DFT results

Crystal & Symmetry & Case & Theory & Computed smallest direct gap [eV] & lab value \\
\hline
Zr3Si3N8 & P-6, #174 & - & HSE06@PBE & 3.304 & - \\
ScSbSeTe2 & - & sheet, +2% biaxial strain in its plane & DFT (LDA) & 1.138 & - \\
YScO3 & Pm-3m, #221 & - & DFT-PBE & 2.361 & - \\
ordered W0.75Mo0.25S2 & Imm2, #44 & - & DFT (LDA) & 1.480 & W0.75Mo0.25S2 (alloy, P63/mmc): optical gap = 1.9 eV (1 layer, reflectance contrast at room temperature) \\
CdZnO2 & P3m1 & +4.5% biaxial strain in the (0001) plane, other dimensions held & DFT-r2SCAN & 0.368 & - \\
ordered Na0.5Li0.5S & P6_3/mmc, #194 & (0001) biaxial strain, ε = +0.75% & DFT-HSE06 & 2.074 & - \\
OsAl2 & I4/mmm & - & PBE+SOC & 1.145 & - \\
cubic PbHfO3 & Pm-3m, #221 & - & GLLB-SC & 4.673 & PbHfO3 (perovskite, Pbam): band gap = 3.4 eV (optical measurement) \\
Sn2PbSi5 & P-42m, #111 & - & DFT (LDA) & 0.177 & - \\
Ga2TeSe & R3m & -3.6% biaxial strain in the (0001) plane & r2SCAN+D3(BJ) & 1.449 & GaTe0.5Se0.5 (alloy, monoclinic, C2/m): band gap = 1.8 eV (nanostructure, photoluminescence) \\
TiSiO4 & Cmmm, #65 & (001) biaxial strain, ε = +1.6% & DFT-HSE06 & 2.658 & - \\
SnS & Pnma, #62 & - & DFT-PBE & 0.840 & smallest direct gap = 1.3 eV (alpha-SnS, orthorhombic Pnma, single crystal, 300 K, spectroscopic ellipsometry) \\
rhombohedral CsGeCl3 & - & (0001) biaxial strain, ε = +0.75% & GW (G0W0@LDA) & 3.789 & - \\
In4AlPAs4 & Cm, #8 & - & HSE06@PBE & 0.775 & - \\
CdZnW2O8 & P2, #3 & lattice parameters set to MgZnW2O8 values & HSE06@PBE & 4.728 & - \\
K2TaSbO6 & P4/mmm, #123 & - & DFT (LDA) & 1.059 & - \\